Calculated properties

Formula & Space group & Case & measured & Theory & Remark & Highest zone-center phonon frequency [cm⁻¹] \\
\hline
beta-quartz SiO$_2$ & - & (10$\bar{1}$0) in-plane biaxial strain of +1.5% & unstrained SiO2 (P42/mnm): highest zone-centre phonon = 966.2 cm⁻¹ (Raman) & Vashishta (force field) & without LO-TO splitting & 576 \\
Sn$_2$ZrBa$_3$O$_9$ & No. 123 & - & - & MACE-MPA-0 (machine-learned potential) & without LO-TO splitting & 657 \\
löllingite-type RuAs$_2$ & - & (001) in-plane biaxial strain of +2.4% & - & MACE-MPA-0 (machine-learned potential) & without LO-TO splitting & 231 \\
CoIr & No. 12 & - & - & MACE-MPA-0 (machine-learned potential) & without LO-TO splitting & 233 \\